CsDy2Cu3S5 [Cmcm]; r2SCAN; volume 21.1 Å³/atom [measured: volume 21.55 Å³/atom (diffraction)]
YMg9Au3 [C2/m]; r2SCAN; permittivity at 633 nm (ε1) -11; permittivity at 633 nm (ε2) 19
Hf6ZrIn [Amm2]; r2SCAN; colour CIELAB (L*) 81; colour CIELAB (a*) -4; colour CIELAB (b*) 10; colour CIELAB (C*) 11
Bi2SeS2 [Immm]; r2SCAN+rVV10; field gradient Vzz (Bi) 14.4 ×10²¹ V/m²; field gradient's asymmetry (Bi) 0.01; quadrupole coupling size (Bi) 147 MHz; highest NQR line (Bi) 24.5 MHz; field gradient Vzz (Se) -27.1 ×10²¹ V/m²; field gradient's asymmetry (Se) 0.11
Ba2In6Sn [P-3m1]; r2SCAN; colour CIELAB (L*) 82; colour CIELAB (a*) 4; colour CIELAB (b*) -2; colour CIELAB (C*) 5
LaCo4Ga [P6/mmm]; r2SCAN; states at the Fermi level 0.71 per eV per atom
RbK2PdF6 [P21/c]; HSE06; sizes of the largest moments within atomic spheres (Pd) 0.61 μB; sizes of the largest moments within atomic spheres (F) 0.12 μB
LaY3Al8 [R3m]; r2SCAN; field gradient Vzz (La) -0.85 ×10²¹ V/m²; field gradient's asymmetry (La) 0.00; quadrupole coupling size (La) 4.21 MHz; highest NQR line (La) 0.903 MHz
LaZn3Sb3 [P63/mmc]; r2SCAN+rVV10; states at Fermi level with spin-orbit coupling 0.04 per eV per atom
SrYAgSn [F-43m]; r2SCAN; permittivity at 633 nm (ε1) 4.0; permittivity at 633 nm (ε2) 17
YMgNiPd [F-43m]; r2SCAN; reflectance (450 nm) 53 %; reflectance (550 nm) 58 %; reflectance (633 nm) 65 %; reflectance (650 nm) 66 %
VCl2·2H2O [C2/m]; r2SCAN+U+rVV10; electron density of states mass 4.0 m_e; effective density of conduction states at 300 K 2e+20 per cm³; distance to the next conduction band of its spin 0.55 eV; hole mass 38 m_e; hole density of states mass 18 m_e; effective density of valence states at 300 K 1.9e+21 per cm³